According to PBE, the Al4GeO8(001) surface in C2/m (7.6 Å thick layer) has an electron affinity of 4.9 eV.
According to PBEsol, Rb2MgZnH6 in Fm-3m has a bulk modulus of 42 GPa.
According to PBEsol, the ZrTi2N3(010) surface in Immm (6.6 Å thick layer) has a work function of 2.6 eV.
At the r²SCAN level, a slab model of the (110) surface of CuSe (roughly 8 Å in thickness, outermost Se sites occupied by O) shows a work function of 5.6 eV.
At the AM05 level, Ge substituting for Sc in InScGa2O6 in R3 (1 in 4) (remark: doubtful: it includes the strain energy of another functional's geometry) shows a substitution energy of 6.2 eV.
At the EAM (force field) level, Fe2CoCu in Pmmm (remark: without LO-TO splitting) shows a top optical phonon of 284 cm-1.
According to PBE, the HfNbCN(110) surface in P4/mmm (6.7 Å thick layer) has a calculated band gap of 0.0 eV.
According to HSE06@PBE, the (11-20) surface of MgZnTe2 in R3m (4.4 Å film) has a calculated smallest direct gap of 3.410 eV.
At the RPBE+D3 level, AlSb shows a volume of 30 Å³/atom. Experimentally, it has a volume of 28.86 Å³/atom (diffraction).
According to PET-OMAD-S (machine-learned potential), MgLa6In in Cm has a volume of 31 Å³/atom.
According to PBE, the ZnInAlO4(11-20) surface in R3m (8.2 Å thick layer) has an electron affinity of 4.4 eV.
According to TPSS, the rock-salt KF(001) surface (8.1 Å thick layer) has an ionization energy of 6.0 eV. In the lab, KF (Fm-3m) shows an ionisation energy of 10.44 eV (photoelectric threshold).
According to r²SCAN+rVV10, a sheet of 2H-SnS2 in P-3m1 (4 layers) has a hole mass (harmonic mean over directions) of 2.394 m_e.
At the PBEsol level, the Cs2GeI6(111) surface in Fm-3m (19.6 Å thick layer) shows a calculated band gap of 0.0 eV.
According to PBE+D3, a sheet of Sb8Te3S9 (remark: doubtful) has a hole mass (harmonic mean over directions) of 0.788 m_e.
At the PBEsol level, ordered Ta0.8Nb0.2N in Amm2 shows a density of states within about 0.4 eV of the Fermi level of 0.072 states/eV per atom.
At the PBE level, Mn substituting for Sc in BiScO3 in R3c (1 in 6) shows a lattice constant a of 5.728 Å, a lattice constant c of 14.54 Å, a mean distance from the doped site to its 6 nearest neighbours of 2.082 Å and a change in volume per atom of -1.333 %.
According to PBE, the (100) surface of Ti3VCN in Imm2 (6.1 Å film) has a work function of 3.5 eV.
At the PBEsol level, the (010) surface of BeCd2SSe2 in Imm2 (18.4 Å film) shows an ionization energy of 5.5 eV.
At the WC level, the PtPd2(001) surface in I4/mmm (5.9 Å thick layer) (remark: doubtful: it includes the strain energy of another functional's geometry) shows a surface energy of 1.9 J/m2.
At the vdW-DF-cx level, O_i^{0} in Pd (27-atom supercell) (remark: doubtful) shows a density of states within about 0.4 eV of the Fermi level of 1.480 states/eV per atom.
At the PBEsol level, V_In^{0} in Ac3In in P6_3/mmc (24-atom supercell) shows a density of states within about 0.4 eV of the Fermi level of 1.255 states/eV per atom.
According to HSEsol, a freestanding sheet of SnSSe in P3m1 (5-layer) (remark: doubtful) has an ionization energy of 6.8 eV.
According to rSCAN, Al_Si in 2H-SiC in P6_3mc ((0001)-oriented, in-plane biaxial strain of -0.75%, 1 of 18 sites doped) (remark: doubtful: it includes the strain energy of another functional's geometry) has a substitution energy of 1.6 eV.